{"compound": "anti-ThCr2Si2-type La2BiO2", "system": "(101) surface plane, 7.7 Å slab", "method": "r²SCAN", "average DOS within approximately ±0.2 eV of the Fermi level [states/eV per atom]": 0.328}
{"compound": "MoSeTe", "space_group": "P-3m1", "system": "two-dimensional crystal, 2L", "method": "HSE06@PBE", "theoretical bandgap [eV]": 1.04}
{"compound": "MgPb3I8", "space_group": "P2/m", "method": "PET-OMat-S+D3(BJ) (machine-learned potential)", "min. optical phonon freq. at Γ (imag. as negative) [cm-1]": 19.34}
{"compound": "ordered Mg0.25Zn0.75O", "space_group": "Pm", "method": "GGA-PBE", "theoretical widest gap in the density of states around E_F [eV]": 1.488, "theoretical energy separation between the highest filled and lowest empty states [eV]": 1.488, "experiment": "Mg0.25Zn0.75O (alloy, wurtzite, P63mc): band gap = 3.8 eV (film, 300 K, optical absorption)"}
{"compound": "YAlO3", "system": "(11-20)-oriented film, thickness: approx. 8 Å, indexing: ordered cell, substitution: Se for outermost O", "method": "r²SCAN", "ionization potential [eV]": 7.29}
{"compound": "SiC", "space_group": "Cm", "system": "neutral Si vacancy defect (site 5 of 5), 30-site supercell", "method": "r²SCAN", "remark": "doubtful", "average DOS within approximately ±0.4 eV of the Fermi level [states/eV per atom]": 0.068}
{"compound": "Si6Ge5Sn", "space_group": "P3m1", "system": "Co incorporated on the Si sublattice (site 3 of 6), 1 of 18 replaced", "method": "GFN1-xTB (tight binding)", "average DOS within approximately ±0.4 eV of the Fermi level [states/eV per atom]": 0.289}
{"compound": "Y2Hf2ZrTi3", "space_group": "Fmm2", "method": "AM05", "formation energy per atom [eV atom⁻¹]": 0.17}
{"compound": "ordered CdTe0.25S0.75", "space_group": "P-43m", "method": "Stillinger-Weber (force field)", "mean atomic volume [Å^3/atom]": 27.0}
{"compound": "B1 MgO", "system": "neutral Mg vacancy defect, 32-site supercell", "method": "r²SCAN", "mean outward relaxation of the nearest neighbours around the defect [Å]": 0.095, "greatest distance moved by any host atom [Å]": 0.095}
{"compound": "InGa3PBi3", "space_group": "R3m", "method": "PET-OMAD-S (machine-learned potential)", "mean atomic volume [Å^3/atom]": 29.8}
{"compound": "TiTaNbN3", "space_group": "Pmm2", "system": "neutral Ta vacancy defect, relative to the pure elements, supercell of 24 atoms", "method": "LDA", "remark": "doubtful: it includes the strain energy of another functional's geometry", "formation enthalpy [eV]": 3.41}
{"compound": "ordered Ge0.25Si0.75O2", "space_group": "C2", "system": "neutral Ge on the Si site (site 2 of 2), 24-site supercell", "method": "LDA", "mean outward relaxation of the nearest neighbours around the defect [Å]": 0.120, "greatest distance moved by any host atom [Å]": 0.148}
{"compound": "ordered Mg0.6Zn0.4O", "space_group": "I4/mmm", "system": "(110) surface plane, 6.4 Å slab", "method": "r²SCAN", "theoretical smallest valence-to-conduction band gap at the same k-point [eV]": 3.075}
{"compound": "GaBP2", "space_group": "R3m", "system": "(11-20) surface plane, 7.1 Å slab", "method": "r²SCAN", "ionization potential [eV]": 5.59}
{"compound": "SiGe", "space_group": "R-3m", "system": "As substituting for Ge (next to 3 Ge and 1 Si), 1 in 16", "method": "GGA-PBEsol", "lattice parameter a [Å]": 3.940, "c [Å]": 38.23, "average distance from the impurity site to the 4 nearest atoms [Å]": 2.471, "per-atom volume change ΔV/V_0 [%]": -0.192}